Computed values

Q: What does GGA-PBE give for ordered Si0.5Sn0.5 (R-3m, no. 166)?
A: The average volume per atom is 27.7 Å³/atom.

In the lab, Nb (Im-3m) shows a volume of 18.07 Å³/atom (diffraction).
Q: What does GGA-PBEsol give for Nb?
A: The average volume per atom is 17.5 Å³/atom.

Q: What does PET-OMAD-S (machine-learned potential) give for WRu2Al (Fm-3m, no. 225)?
A: The average volume per atom is 14.0 Å³/atom.

Experiment gives unstrained ZnS (F-43m) a volume of 19.84 Å³/atom (diffraction).
Q: What does Stillinger-Weber (force field) give for zinc-blende ZnS (F-43m) (-0.5% uniaxial strain along [111])?
A: The average volume per atom is 19.7 Å³/atom.

Task: estimate the SevenNet-0 (machine-learned potential) result for TaMoC2 (P-3m1, no. 164).
Answer: average volume per atom 11.2 Å³/atom

Experiment gives ZrH2 (I4/mmm) a volume of 9.13 Å³/atom (diffraction).
Task: estimate the LDA result for epsilon-ZrH2.
Answer: average volume per atom 8.8 Å³/atom

Measurements on CuZn (Pm-3m) find a volume of 12.77 Å³/atom (diffraction).
Task: estimate the r²SCAN result for β-brass (CuZn) (Pm-3m).
Answer: average volume per atom 12.4 Å³/atom

Experimentally, Ag (Fm-3m) has a volume of 17.05 Å³/atom (293 K, diffraction).
Task: estimate the PET-OMAD-S (machine-learned potential) result for Ag.
Answer: average volume per atom 16.6 Å³/atom

Q: What does r²SCAN give for TaNbMo (P3m1)?
A: The average volume per atom is 17.1 Å³/atom.

Task: estimate the MS2 result for ordered Ge0.75Si0.25 (P-4m2, no. 115) ([001] axis strained uniaxially by +3%).
Answer: average volume per atom 22.4 Å³/atom

In the lab, LiNbO3 (R3c) shows a volume of 10.63 Å³/atom (293 K, diffraction).
Q: What does GGA-PBEsol give for rhombohedral LiNbO3 (R3c, no. 161)?
A: The average volume per atom is 10.5 Å³/atom.

Task: estimate the PET-MAD-S 1.6 (machine-learned potential) result for Al2GaN3 (P-3m1).
Answer: average volume per atom 8.6 Å³/atom